Simulation summary

When LuCuCd2Se4 (R3m) is calculated with HSE06, the calculated VBM–CBM gap is 1.62 eV.

When AgInSn<sub>2</sub>S<sub>4</sub> (C2/m, no. 12) is calculated with HSE06, the calculated VBM–CBM gap is 1.10 eV.

In experiments on Ta2O5 (phase not stated), the band gap is 4.2 eV (300 K). We ran DD-r²SCANH with spin-orbit coupling on Ta<sub>2</sub>O<sub>5</sub> (I4<sub>1</sub>/amd, no. 141) and found that its calculated VBM–CBM gap is 4.47 eV.

In experiments on SrZnO2 (Pnma), the band gap is 3.95 eV (nanostructure, optical absorption edge). When SrZnO<sub>2</sub> (Pnma, no. 62) is calculated with r²SCAN+rVV10, the calculated VBM–CBM gap is 2.77 eV.

We ran HSE06 on NaMg<sub>3</sub>SiAs (P4/nmm, no. 129) and found that its calculated VBM–CBM gap is 1.10 eV.

When CsTeSe<sub>3</sub> (P2<sub>1</sub>/c, no. 14) is calculated with HSE06, the calculated VBM–CBM gap is 0.81 eV.

When NaRhS<sub>2</sub> (R3m, no. 160) is calculated with HSE06, the calculated VBM–CBM gap is 1.99 eV.

When Ag<sub>4</sub>CoSc<sub>3</sub>O<sub>8</sub> (R-3m, no. 166) is calculated with HSE06, the calculated VBM–CBM gap is 3.20 eV.

We ran r²SCAN+rVV10 on LaTe2O5Cl (Amm2) and found that its calculated VBM–CBM gap is 3.14 eV.

When YPS (Pnma, no. 62) is calculated with HSE06, the calculated VBM–CBM gap is 0.90 eV.

We ran HSE06 on TlAlO<sub>2</sub> (Pnma, no. 62) and found that its calculated VBM–CBM gap is 3.59 eV.

We ran r2SCAN on CaPd<sub>3</sub>Be (Pm-3m, no. 221) and found that its calculated VBM–CBM gap is 0.00 eV.

When In<sub>3</sub>Te (Pm-3m, no. 221) is calculated with r²SCAN+rVV10, the calculated VBM–CBM gap is 0.00 eV.

We ran r2SCAN on Ca<sub>3</sub>Pt (Cmcm, no. 63) and found that its calculated VBM–CBM gap is 0.00 eV.

We ran r2SCAN on Hf<sub>4</sub>C<sub>3</sub>N (Pm-3m, no. 221) and found that its calculated VBM–CBM gap is 0.00 eV.

When Cs<sub>2</sub>PbCl<sub>6</sub> (Fm-3m, no. 225) is calculated with HSE06, the calculated VBM–CBM gap is 2.44 eV.

When OsAsP (P2/m, no. 10) is calculated with evGW0, the calculated VBM–CBM gap is 1.02 eV.

In the lab, TaFeSb (F-43m) shows a band gap of 0.53 eV (room-temperature FTIR reflectance). When TaFeSb (Pnma, no. 62) is calculated with r2SCAN, the calculated VBM–CBM gap is 0.00 eV.

We ran HSE06 on Cd<sub>2</sub>SnSiAs<sub>4</sub> (I-4, no. 82) and found that its calculated VBM–CBM gap is 0.92 eV.

When HfPI (Pmmn, no. 59) is calculated with HSE06+D3, the calculated VBM–CBM gap is 0.37 eV.

When NaBrO3 (P213) is measured, the optical gap is 4.85 eV (single crystal, fundamental absorption, indirect transitions, optical absorption). We ran HSE06 on cubic sodium bromate (P213, No. 198) and found that its calculated VBM–CBM gap is 6.35 eV.

When RbLiO (P6<sub>3</sub>/mmc, no. 194) is calculated with HSE06, the calculated VBM–CBM gap is 3.83 eV.

We ran r2SCAN on Li<sub>3</sub>NiSi (R3m, no. 160) and found that its calculated VBM–CBM gap is 0.00 eV.

When Na<sub>4</sub>AgAuBi<sub>2</sub> (P-6m2, no. 187) is calculated with r²SCAN+rVV10, the calculated VBM–CBM gap is 0.00 eV.